Calculated properties

ordered AlSb0.25As0.75 [P-43m], (001) in-plane biaxial strain of +0.75% by DFT (PBE) => V/N 25.3 Å^3/atom
orthorhombic perovskite TiBaO3, +1.5% uniaxial strain parallel to [001] by DFT-LDA => V/N 12.5 Å^3/atom; vs measured: unstrained TiBaO3 (Amm2): volume 12.85 Å³/atom (diffraction)
ordered Mg0.25Zn0.75O [Pmm2], (001) in-plane biaxial strain of +1.5% by SCAN => V/N 11.8 Å^3/atom
cubic NbLiO3 by AM05 => V/N 12.2 Å^3/atom; vs measured: NbLiO3 (R3c): volume 10.62 Å³/atom (293 K, diffraction)
WMoS6 [P4/mmm], at 4 GPa by DFT (PBEsol) => V/N 24.0 Å^3/atom
W4K3S12 [Im-3m], pressure: 8 GPa by PET-MAD-S 1.6 (machine-learned potential) => V/N 20.9 Å^3/atom
In3Ag7 [P3m1], -0.8% uniaxial strain parallel to [0001] by PET-MAD-S 1.6 (machine-learned potential) => V/N 19.5 Å^3/atom
SbGaAl2N4 [P3m1] by PET-OMat-S (machine-learned potential) => V/N 12.8 Å^3/atom